DFT results

Formula; Symmetry; System; Method; Remark; Result; measured
ordered Sn0.5Si0.5O2; Cmmm, orthorhombic; Al dopant on a Si site, 1/4 substitution; DFT (PBEsol); -; "a 6.334 Å; cell length b 6.456 Å; c-axis length 2.979 Å; ⟨dNN⟩ (dopant site, 6-fold coordination) 1.933 Å; ΔV/V (per-atom volumes) 2.003 %"; -
K5Sr2Sb3; I4/mmm, tetragonal; -; PET-MAD-S 1.6 (machine-learned potential); -; single-crystal elastic constant C44 11.23 GPa; -
Ni2B; I4/mcm, tetragonal; -; DFT (PBE); doubtful: it includes the strain energy of another functional's geometry; ΔEf -0.28 eV per atom; formation enthalpy = -63.8 kJ/mol (tetragonal, 298 K)
Hg2Mg4Se3Te3; P3m1, trigonal; neutral antisite Te on the Se sublattice (site 1 of 3), 48 atoms per supercell; DFT (PBEsol); -; "average nearest-neighbor outward relaxation at the defect site 0.127 Å; maximum host-atom displacement 0.283 Å"; -
normal spinel Mg2TiO4; Fd-3m, cubic; Cl dopant on an O site, 3.12% Cl substitution; vdW-DF2; -; "total spin magnetic moment of the cell 1 μ_B; maximum site-projected spin moment 0.565 μ_B"; -
YScTa2O8; P2, monoclinic; -; DFT (LDA); -; ΔEf -3.68 eV per atom; -
orthorhombic PtSi; Pnma, orthorhombic; Sb dopant on a Si site, 25% Sb substitution; PW91; -; D(E) averaged from about 0.4 eV below to about 0.4 eV above EF 0.321 states/eV per atom; -
LiFeP; P4/nmm, tetragonal; (1 0 0)-oriented surface, slab thickness = 3.7 Å; DFT (PBEsol); doubtful; work function 4.03 eV; -
Fe4B3; C2/c, monoclinic; -; DFT (PBE); -; atomic volume 8.5 Å³ per atom; -
KO3Br; R3m; (11-20) surface, 18.1 Å film; DFT (PBE); -; electron affinity 2.26 eV; -
Mn6Ni16P7; Fm-3m, cubic; -; DFT (LDA); -; "D(E) averaged from about 0.4 eV below to about 0.4 eV above EF 0.548 states/eV per atom; degree of spin polarisation around EF -11.81 %; maximum site-projected spin moment 3.328 μ_B"; -
WSSe; P-3m1; sheet, 4 layers; PBE+D3(BJ); -; cleavage energy Ecl 0.62 J/m²; -
Cu5Ag3; I4/mmm, tetragonal; -; DFT (r2SCAN); -; "crystal density 9.707 g/cc; avg. NN distance rNN 2.672 Å; a 5.435 Å; c-axis length 7.428 Å; Ag–neighbour distance averaged over the 12 closest atoms 2.687 Å; Cu–neighbour distance averaged over the 12 closest atoms 2.687 Å"; -
D019 MoCo3; P63/mmc; -; DFT (PBEsol); doubtful: it includes the strain energy of another functional's geometry; ΔEf -0.09 eV per atom; formation enthalpy = -21.2 kJ/mol (298 K, solid-electrolyte emf data)
Mg; R-3m, rhombohedral; (0001)-oriented surface, slab thickness = 5.2 Å; DFT (PBE); doubtful: it includes the strain energy of another functional's geometry; surface energy per unit area 0.59 J/m²; Mg (P63/mmc): mean surface energy = 0.79 J/m²
Cd3SSe2; P-3m1; P substituting for S, 1 in 4; DFT (PBEsol); -; substitution energy E_sub 1.81 eV; -
fluorite-type MgF2; -; -; DFT (PBEsol); -; "a 4.937 Å; crystal density 3.439 g/cc; avg. NN distance rNN 2.138 Å; Mg–neighbour distance averaged over the 8 closest atoms 2.138 Å"; MgF2 (sellaite, P42/mnm): density = 3.148 g/cm³ (artificial material)
YTaC2; R-3m, rhombohedral; (11-20)-oriented surface, slab thickness = 4.9 Å; DFT (PBE); doubtful: it includes the strain energy of another functional's geometry; surface energy per unit area 2.68 J/m²; -
LaBiFe2O6; R3, rhombohedral; -; PET-OMat-S (machine-learned potential); -; "Voigt–Reuss–Hill shear modulus 62.49 GPa; E_Hill 159.7 GPa; single-crystal elastic constant C11 247.1 GPa; single-crystal elastic constant C12 116.2 GPa; single-crystal elastic constant C13 61.92 GPa; single-crystal elastic constant C33 155.6 GPa"; -
AlTaO4; C2/c, monoclinic; (0 1 0)-oriented surface, slab thickness = 5.0 Å; HSE06@PBE; -; theoretical minimum vertical band gap 5.101 eV; -
ordered Sn0.5Ge0.25Si0.25; Cm, monoclinic; (0 1 0)-oriented surface, slab thickness = 11.0 Å; DFT (PBEsol); -; "avg. NN distance rNN 2.628 Å; film thickness t from the outermost nuclear positions 8.587 Å; minimum atomic pair distance r_min 2.487 Å"; -
diamond-cubic Ge; -; (1 1 1)-oriented surface, H-capped slab of thickness 9.9 Å; DFT (r2SCAN); -; electron affinity 3.88 eV; -
ordered PbS0.5Se0.5; R-3m, rhombohedral; neutral interstitial H, biaxially strained by +1.5% in the (0001) plane ({111} in cubic notation), cell of 28 atoms, elemental reference states; PET-OMat-S (machine-learned potential); -; formation energy 0.86 eV; -
Ti2Pt2GeSi; R3m; neutral Ge vacancy, 24-atom cell, from the pure elements; DFT (PBEsol); -; formation energy 4.01 eV; -